Calculations on Sc2S3 (C2/c) with r²SCAN yield a mean Bader basin volume V_Bader of Sc of 10.0 Å³ and a mean Bader basin volume V_Bader of S of 28.8 Å³.
With r²SCAN, we obtain for Ca2MgSn5 (Pbam) a shortest Mg–Sn bond length of 3.20 Å and a shortest Ca–Sn bond length of 3.28 Å.
Calculations on MgHfCo4 (F-43m) with r²SCAN yield a d ln M/d ln V of 1.26 and a hydrostatic bulk modulus of 151 GPa.
With r²SCAN+U+rVV10, we obtain for KYCoBr6 (C2) a density-of-states mass of conduction electrons of 17 m₀, an electron effective density of states (Nc) at room temperature of 1.7e+21 cm^-3, a spacing of the two lowest conduction bands in the spin channel of the CBM of 0.46 eV, an effective hole mass of 11 m₀, a density of states effective mass of holes of 11 m₀ and a VB effective density of states at room temperature of 8.7e+20 cm^-3.
Calculations on BaTa2Se6 (P-31m) with r²SCAN+rVV10 shifted to the HSE06 gap yield a calculated absorption edge offset above Eg of 0.02 eV, a direct absorption edge (α = 10 μm⁻¹) of 1.83 eV, a coefficient of direct absorption for 589 nm light of 32 per μm and an ideal solar cell efficiency for a 0.5 μm thick absorber with direct absorption only of 28.1 %.
With r²SCAN, we obtain for MgFe2 (P6_3/mmc) an unscreened Drude ħω_p of 4.83 eV, a minimum principal-axis bare plasma energy ħω_p,min of 4.76 eV, an energy of the lowest-lying plasmon of 12.81 eV, a Q_LSP (−ε′/ε″) at 633 nm of 0.31, an absorptance averaged over the solar spectrum in the opaque limit of 35 % and a VLT (10 nm film) of 28 %.
With HSE06, we obtain for PbFeP2O7 (P2_1/c) a calculated smallest direct gap of 4.09 eV and a calculated band-gap energy (incl. SOC) of 3.74 eV.
With r²SCAN, we obtain for GeS (P2_12_12_1) a mh* (∥ c) of 0.73 m₀, a hole eff. mass (b direction) of 1.0 m₀ and a mh* (∥ a) of 1.5 m₀. Measurements on GeS (orthorhombic layered, Pnma) find a hole mass of 2.44 m_e (along c, 77 K, ARPES) and a hole mass of 1.59 m_e (along b, 77 K, ARPES).
With r²SCAN+rVV10 shifted to the HSE06 gap, we obtain for La2YCuTe5 (Cmc2_1) a n (E ∥ a, λ = 589 nm) of 3.56, a real part of the refractive index for E ∥ b at 589 nm of 3.90 and an index of refraction for c-polarized light (589 nm) of 3.71.
Calculations on CsNa(NH2)2 (P3_221) with r²SCAN yield a mean Bader basin volume V_Bader of Cs of 39.8 Å³, a mean Bader basin volume V_Bader of Na of 9.0 Å³, a mean Bader basin volume V_Bader of N of 21.8 Å³ and a mean Bader basin volume V_Bader of H of 5.5 Å³.
Calculations on CaPd4Au8 (I4/mmm) with r²SCAN yield a formation energy from the elements of -0.26 eV per atom.
With r²SCAN, we obtain for Ta7Mo (Pmmm) a DOS(EF) of 1.03 per eV per atom.
With r²SCAN, we obtain for Rh5Ir2Zn (I4/mmm) a stiffness matrix element C11 of 428 GPa, a stiffness matrix element C12 of 206 GPa, a stiffness matrix element C13 of 196 GPa, a stiffness matrix element C33 of 385 GPa, a stiffness matrix element C44 of 157 GPa and a stiffness matrix element C66 of 180 GPa.
With r²SCAN, we obtain for Ba2PtAg (Amm2) a mean Bader basin volume V_Bader of Ba of 30.0 Å³, a mean Bader basin volume V_Bader of Pt of 37.0 Å³ and a mean Bader basin volume V_Bader of Ag of 32.5 Å³.
With r²SCAN, we obtain for Y2CuGa (Fm-3m) an Y 4d PDOS at EF (states/eV/Y atom) of 0.88, a Cu 3d PDOS at EF (states/eV/Cu atom) of 0.11, a Ga 4s PDOS at EF (states/eV/Ga atom) of 0.034 and a Ga 4p PDOS at EF (states/eV/Ga atom) of 0.14.
With r²SCAN+rVV10, we obtain for Cs2Ag2USe4 (C2/m) a density-of-states mass of conduction electrons of 7.3 m₀, an electron effective density of states (Nc) at room temperature of 4.9e+20 cm^-3, a spacing of the two lowest conduction bands in the spin channel of the CBM of 0.13 eV, an effective hole mass of 2.2 m₀, a density of states effective mass of holes of 4.0 m₀ and a VB effective density of states at room temperature of 2e+20 cm^-3.